Within GW (G₀W₀@HSE06), ilmenite-type LiNbO3 (R-3) is found to have a calculated smallest direct gap of 6.426 eV. As measured, LiNbO3 (R3c) has a smallest direct gap of 4.12 eV (optical absorption). ScHfNi₄Si₂ (Amm2) was studied in DFT (PBEsol), where its volume equals 13.3 Å³/atom. Within HSE06+D3, WCl6 (R-3) (remark: doubtful) is found to have a hole mass (harmonic mean over directions) of 4.409 m_e. BiCuO₂ (R3̄m) was studied in DFT (PBEsol), where its volume equals 17.1 Å³/atom.